{"formula": "Cr₇Se₈", "sg": "No. 12", "xc": "PBE", "atomic volume [Å^3/atom]": 18.8, "measured": "volume = 18.64 Å³/atom (diffraction)"}
{"formula": "AuCa₂LiN₂", "sg": "No. 136", "xc": "r2SCAN", "atomic volume [Å^3/atom]": 16.1}
{"formula": "Rh3Tl4In2", "sg": "I4/mcm", "xc": "r2SCAN", "atomic volume [Å^3/atom]": 21.4}
{"formula": "Y2HfO4Cl2", "sg": "I4/mmm", "xc": "r2SCAN+D4", "atomic volume [Å^3/atom]": 15.3}
{"formula": "Au₂ErTm", "sg": "No. 225", "xc": "PBE", "atomic volume [Å^3/atom]": 22.6}
{"formula": "O₆ReSr₂Tc", "sg": "No. 14", "xc": "r2SCAN", "atomic volume [Å^3/atom]": 12.4}
{"formula": "Rb2TcI6", "sg": "P21/c", "xc": "r2SCAN+rVV10", "atomic volume [Å^3/atom]": 39.5}
{"formula": "Cs2Tl3I5Br2", "sg": "Amm2", "xc": "r2SCAN+rVV10", "atomic volume [Å^3/atom]": 43.5}
{"formula": "GdPPt", "sg": "No. 187", "xc": "r2SCAN", "atomic volume [Å^3/atom]": 19.4}
{"formula": "rock-salt CuI", "xc": "vdW-DF-cx", "atomic volume [Å^3/atom]": 22.4, "measured": "CuI (F-43m): volume = 27.74 Å³/atom (diffraction)"}
{"formula": "GeTe", "sg": "No. 62", "xc": "r2SCAN+rVV10", "atomic volume [Å^3/atom]": 28.4, "measured": "GeTe (Fm-3m): volume = 27.27 Å³/atom (diffraction)"}
{"formula": "EuS₄SiZn", "sg": "No. 40", "xc": "PBE", "atomic volume [Å^3/atom]": 22.9}
{"formula": "As₂GeMn", "sg": "No. 122", "xc": "PBE", "atomic volume [Å^3/atom]": 23.6}
{"formula": "C₂HfTi₂", "sg": "No. 12", "xc": "r2SCAN", "atomic volume [Å^3/atom]": 13.1}
{"formula": "AlHo₂Ni₂", "sg": "No. 71", "xc": "r2SCAN", "atomic volume [Å^3/atom]": 18.2}
{"formula": "AuGdO₄Sc₂", "sg": "No. 123", "xc": "PBE", "atomic volume [Å^3/atom]": 15.5}
{"formula": "NdZn", "sg": "No. 63", "xc": "r2SCAN", "atomic volume [Å^3/atom]": 25.1, "measured": "NdZn (Pm-3m): volume = 24.45 Å³/atom (diffraction)"}
{"formula": "Mn₅O₁₂Ti₃", "sg": "No. 1", "xc": "r2SCAN+U", "atomic volume [Å^3/atom]": 10.8}
{"formula": "Cs2RbCaCl5", "sg": "I4/mcm", "xc": "r2SCAN+rVV10", "atomic volume [Å^3/atom]": 34.7}
{"formula": "AgBaTe₃Y", "sg": "No. 63", "xc": "r2SCAN", "atomic volume [Å^3/atom]": 32.8, "measured": "volume = 31.42 Å³/atom (diffraction)"}
{"formula": "Au₃BHf₂Zr₃", "sg": "No. 193", "xc": "r2SCAN+rVV10", "atomic volume [Å^3/atom]": 18.4}
{"formula": "KAlO2", "sg": "Cmce", "xc": "r2SCAN", "atomic volume [Å^3/atom]": 15.4, "measured": "KAlO2 (Pbca): volume = 14.35 Å³/atom (300 K, diffraction)"}
{"formula": "CaCsSb", "sg": "No. 194", "xc": "PBE", "atomic volume [Å^3/atom]": 47.7}
{"formula": "HgZr2O4F2", "sg": "Imm2", "xc": "r2SCANh", "atomic volume [Å^3/atom]": 12.5}
{"formula": "CrMn₂O₆Ru", "sg": "No. 146", "xc": "r2SCAN+U", "atomic volume [Å^3/atom]": 10.5}
{"formula": "K2NiF4-type HfO₄Sr₂", "xc": "PBE0", "atomic volume [Å^3/atom]": 15.2}
{"formula": "FeRuBr6", "sg": "P312", "xc": "r2SCAN+U", "atomic volume [Å^3/atom]": 29.2}
{"formula": "InNb₂Ni₂", "sg": "No. 65", "case": "spin-unpolarized", "xc": "r2SCAN", "atomic volume [Å^3/atom]": 15.4}
{"formula": "LiHgIr2Te4", "sg": "P-3m1", "xc": "r2SCAN", "atomic volume [Å^3/atom]": 24.9}
{"formula": "C₂Mo₂Ti", "sg": "No. 166", "xc": "PBEsol", "atomic volume [Å^3/atom]": 11.2}
{"formula": "SrB4O7", "sg": "Cm", "xc": "r2SCAN", "atomic volume [Å^3/atom]": 8.9, "measured": "SrB4O7 (Pmn21): volume = 8.37 Å³/atom (diffraction)"}
{"formula": "AuNi₄Sc", "sg": "No. 216", "xc": "r2SCAN", "atomic volume [Å^3/atom]": 12.9}